Calculated properties

When LaFCl2 (P6_3/mmc) (-0.8% (0001) biaxial strain) is calculated with LDA, the theoretical direct band gap is 4.283 eV.

We ran B3LYP+SOC on C2H18CdN2O12S2 (P-1) and found that its theoretical direct band gap is 6.800 eV.

We ran evGW0@r2SCAN on Sr2Ge3S8 (C2/m) and found that its theoretical direct band gap is 1.875 eV.

When ordered In0.4Al0.6As0.6P0.4 (Imm2) is calculated with HSE06, the theoretical direct band gap is 1.910 eV.

We ran TASK on indium monosulfide (InS) (Pnnm) (+1.5% [001] uniaxial strain) and found that its theoretical direct band gap is 2.728 eV. As measured, unstrained InS (orthorhombic, Pnnm) has a smallest direct gap of 2.58 eV (single crystal, 10 K, optical absorption).

When ordered Ta0.5Nb0.5As (Imm2) (+2.4% (001) biaxial strain) is calculated with B1WC (remark: doubtful: the k-points may have missed a band edge, or a crossing of bands), the theoretical direct band gap is 0.253 eV.

We ran DD-RSH-CAM on TaNO2F6 (C2/m) and found that its theoretical direct band gap is 10.35 eV.

We ran HSE06 on Na2ScBiSe2S2 (P2/m) and found that its theoretical direct band gap is 2.688 eV and its directional harmonic mean hole mass ⟨1/mh*⟩⁻¹ is 0.417 mₑ.